## FeV2O4 (space group Fd-3m)
r2SCAN+rVV10 results
volume per atom: 10.4 Å3/atom
experiment: volume = 10.79 Å³/atom (diffraction)

## alpha-B<sub>6</sub>O
SCAN results
modulus of elasticity in shear (isotropic): 219 GPa
polycrystalline Young's modulus E: 505 GPa
isotropic Poisson ratio ν: 0.151
elastic stiffness coefficient c<sub>11</sub>: 618 GPa
elastic stiffness coefficient c<sub>12</sub>: 132 GPa
elastic stiffness coefficient c<sub>13</sub>: 50.8 GPa
experiment: shear modulus = 204 GPa, Young's modulus = 484 GPa (polycrystal, 99% dense, pulse-echo ultrasound)